First-principles data

crystal & symmetry & case & functional & remark & computed bandgap energy [eV] & expt. \\
\hline
Sr2ZrTiO6 & P4/mmm & - & HSE06 & - & 3.8 & - \\
Hf3SnO8 & Cmmm & - & SCAN & - & 2.6 & - \\
LaBiGa2O6 & P4/mmm & - & RPBE & - & 2.5 & - \\
CaCu$_2$Si$_2$ & I4/mmm, #139 & at 6 GPa & LDA & - & 0.0 & - \\
Al$_2$InGaO$_6$ & R3, #146 & +1% biaxial strain in the (0001) plane & LDA & - & 2.6 & - \\
HgSTe$_4$ & Pmmn, #59 & at 1.5 GPa & r2SCAN & - & 0.0 & - \\
TaVO5 & Pm & - & r2SCAN0 & - & 2.9 & - \\
Bi2TeSe & P3m1 & +0.5% uniaxial strain along [11-20] & PBE+D3(BJ) & doubtful: the gap is so narrow that the bands may be crossed or inverted & 0.0 & - \\
vacancy-ordered double perovskite rubidium hexachlorostannate & Fm$\bar{3}$m, #225 & - & HSE06@PBE & - & 3.8 & optical gap 4.42 eV (powder, diffuse reflectance) \\
NiSbS$_2$Te$_2$ & P$\bar{6}$m2, #187 & - & PBEsol & - & 0.0 & - \\
InScAl2N4 & P3m1 & +2% biaxial strain in the (10-10) plane & rVV10 & - & 1.3 & - \\
Al$_4$As$_3$Sb & Pmm2, #25 & -2.4% biaxial strain in the (100) plane & PBEsol0 & - & 2.2 & - \\
GaBAs$_2$ & R3m, #160 & +2% biaxial strain in the (10-10) plane, other dimensions held & PBE & doubtful: the gap is so narrow that the bands may be crossed or inverted & 0.1 & - \\
C$_3$Si & P$\bar{4}$m2, #115 & +2% biaxial strain in the (001) plane & GW (G0W0@PBE) & - & 2.5 & - \\
Zr3Si5C8 & P-4 & +1% biaxial strain in the (100) plane & HSE06@PBE & - & 1.1 & - \\
Hf$_3$Si$_3$N$_8$ & P$\bar{6}$, #174 & - & PBE & - & 2.3 & - \\
Ti3Co3Ge2Si & P-62m & - & PBE & - & 0.0 & - \\
AuCuSn2 & Imm2 & - & optB88-vdW & - & 0.0 & - \\
B$_2$NSb & R3m, #160 & - & SCAN & - & 0.0 & - \\
LaYAl$_2$O$_6$ & I$\bar{4}$2m, #121 & +1.2% uniaxial strain along [110] & LDA & - & 3.5 & - \\
titanium orthosilicate (TiSiO$_4$) & Cmmm, #65 & +1.5% biaxial strain in the (001) plane, other dimensions held & HSEsol & - & 2.6 & - \\
LaLuIn$_2$O$_6$ & I$\bar{4}$2m, #121 & on the lattice of LaLuSc2O6 & HSE03 & - & 3.8 & - \\
Rb2Sn2H5Br & P4/mmm & at 4 GPa & PBE & - & 0.0 & - \\
Na$_2$TaNbO$_6$ & Pm, #6 & - & PBE0@PBE & - & 4.6 & - \\